At the r2SCAN+D3(BJ) level, S1 Se5 Zn6 (R3, no. 146) shows a calculated band gap of 2.09 eV. At the DFT (PBE) level, zinc-blende silver iodide shows a volume of 36.4 Å³ per atom. When it is measured, the volume is 34.31 Å³/atom (diffraction). At the DFT (PBE) level, Cu1 Zr1 (Cm, no. 8) ((010) in-plane biaxial strain of -1.5%) shows a lattice constant a of 6.442 Å, a lattice constant b of 8.405 Å, a lattice constant c of 5.279 Å, a density of 7.416 g/cm³, a mean distance to the nearest neighbour of 2.656 Å and a shortest distance from Cu to its first shell of neighbours of 2.578 Å. Experimentally, unstrained Cu1 Zr1 (amorphous, metallic glass) has a density of 7.33 g/cm³. According to DFT (PBE), Mo3 Se5 Te3 V1 (P3m1, no. 156) (remark: doubtful: it includes the strain energy of another functional's geometry) has a formation energy of -0.49 eV per atom. According to vdW-DF-cx, W3MoS8 (Imm2) (+2% uniaxial strain along [100], other dimensions held) has a hole mass (harmonic mean over directions) of 0.618 m_e. According to DFT (PBEsol), Ni3 Sb2 Sn2 (C2/m, no. 12) ((100) plane strained biaxially by +2%, remaining dimensions unchanged) has a mean distance to the nearest neighbour of 2.611 Å, a shortest distance from Sb to its first shell of neighbours of 2.651 Å and a longest distance from Sb to its first shell of neighbours of 2.704 Å. At the DFT (PBE) level, antimony trifluoride (Fm-3m, no. 225) shows an electron effective mass of 0.52 electron masses. At the DFT-LDA level, C40 molybdenum disilicide shows a volume of 13.0 Å³ per atom. Experiment gives MoSi2 (I4/mmm) a volume of 13.42 Å³/atom (diffraction). At the DFT (PBE) level, ordered Sr0.75Ca0.25Se (Cmmm, no. 65) shows a longest distance from Se to its first shell of neighbours of 3.164 Å. According to RPBE, C1 N1 Nb1 V1 (P4/mmm, no. 123) ((001) in-plane biaxial strain of -1.2%) has a density of states within about 0.2 eV of the Fermi level of 0.517 states/eV per atom and a mean Fermi velocity of 5.475 10⁵ m/s. At the DFT (PBEsol) level, bromargyrite (silver bromide) (at 6 gigapascals) shows a volume of 21.0 Å³ per atom. Measurements on AgBr (Fm-3m) at ambient pressure find a volume of 24.04 Å³/atom (diffraction). According to PET-MAD-S 1.6 (machine-learned potential), ordered Sn0.25Ge0.375Si0.375 (Cm, no. 8) (remark: without LO-TO splitting) has a highest zone-center phonon of 449 cm⁻¹. At the SCAN level, B2 W0.5Mo0.5 (remark: doubtful) shows an energy relative to the Cmmm structure of -31.78 meV/atom. At the DFT (PBEsol) level, Mn2 O3 Sr1 (Cmmm, no. 65) shows a formation energy of -1.86 eV per atom. At the DFT-LDA level, Ge3 Pb1 (P3m1, no. 156) shows a lowest optical phonon at the zone centre (negative if imaginary) of 30.22 cm⁻¹. At the PBE+U level, Cr2 O6 Sr3 (R-3c, no. 167) shows a largest spin moment on one atom of 2.910 μB. At the r2SCAN+rVV10 level, cubic lead titanate (Pm-3m, no. 221) shows a volume of 12.1 Å³ per atom. Experimentally, PbTiO3 (P4mm) has a volume of 12.63 Å³/atom (diffraction). According to PBE+D3(BJ), ordered W0.5Mo0.5O2 (P-6m2, no. 187) (uniaxially strained by -0.5% along [1-100]) has a calculated band gap of 0.47 eV. According to rev-vdW-DF2, Ba1 C2 F2 O6 Pb2 (R-3m, no. 166) ((10-10) plane strained biaxially by -2.25%, remaining dimensions unchanged) has a mean distance to the nearest neighbour of 1.707 Å, a shortest distance from C to its first shell of neighbours of 1.295 Å and a longest distance from C to its first shell of neighbours of 1.299 Å. At the r2SCAN meta-GGA level, rhombohedral Bi (R-3m) (+3% uniaxial strain along [1-100], other dimensions held) shows a calculated band gap of 0.00 eV. Measurements on unstrained Bi (R-3m) find a smallest direct gap of 0.01 eV (0 K, L-point gap of a semimetal, indirect band overlap). According to DFT (PBE), ordered SnS0.8Se0.2 (C2/m, no. 12) has a mean distance from the Sn site to its 6 nearest neighbours of 2.946 Å. According to PET-MAD-S 1.6 (machine-learned potential), AlB4P5 (R3m) has a shear modulus (Hill average) of 107.1 GPa, a Young's modulus (Hill average) of 256.2 GPa, an elastic constant C11 of 284.7 GPa, an elastic constant C12 of 51.08 GPa, an elastic constant C13 of 62.26 GPa and an elastic constant C33 of 352.2 GPa. According to DFT (PBEsol), Bi2 K1 Li1 O6 (R32, no. 155) (at 3 gigapascals) has a lattice constant a of 5.694 Å, a lattice constant c of 14.12 Å, a density of 7.038 g/cm³, a mean distance to the nearest neighbour of 2.132 Å, a shortest distance from K to its first shell of neighbours of 2.446 Å and a longest distance from K to its first shell of neighbours of 2.446 Å. At the PET-OMat-S (machine-learned potential) level, Zn4SSe3 (R3m) shows a volume of 22.7 Å³ per atom. At the rev-vdW-DF2 level, 2H-tungsten disulfide shows a lowest optical phonon at the zone centre (negative if imaginary) of 26.70 cm⁻¹. According to PBEsol+U, CdCoF4 (Cmmm) (+3% shear strain between [001] and [100]) has a largest spin moment on one atom of 2.836 μB. According to SevenNet-0 (machine-learned potential), Ba1 Ca2 O1 Pb1 (P4/mmm, no. 123) ((100) in-plane biaxial strain of -0.5%) has a lowest optical phonon at the zone centre (negative if imaginary) of 27.35 cm⁻¹. At the Tersoff (force field) level, ordered Ge0.8Si0.2 (Imma, no. 74) ((001) plane strained biaxially by +3%, remaining dimensions unchanged) shows an energy relative to the unstrained cell of 21.95 meV/atom and a mean in-plane stress, positive in tension of 4.978 GPa. According to DFT-LDA, B1 indium nitride has a shear modulus (Hill average) of 109.9 GPa, a Young's modulus (Hill average) of 276.4 GPa, an elastic constant C11 of 306.9 GPa, an elastic constant C12 of 131.0 GPa, an elastic constant C44 of 127.6 GPa and a Poisson's ratio (Hill average) of 0.257. According to SevenNet-l3i5 (machine-learned potential), Ge3 N8 Zr3 (R3, no. 146) (remark: doubtful: it relaxed to a cell whose proportions differ from the given one's by over 8%) has a volume of 12.9 Å³ per atom. According to PBE0@PBE, Ba1 Ca1 Mg1 O8 Si2 Sr1 (P3m1, no. 156) has a calculated smallest direct gap of 7.231 eV. At the vdW-DF-cx level, ordered InP0.5Sb0.5 (R3m, no. 160) (uniaxially strained by -1.5% along [0001]) shows a density of states within about 0.2 eV of the Fermi level of 0.047 states/eV per atom, an energy relative to the unstrained cell of 1.661 meV/atom and a uniaxial stress, positive in tension of -1.168 GPa.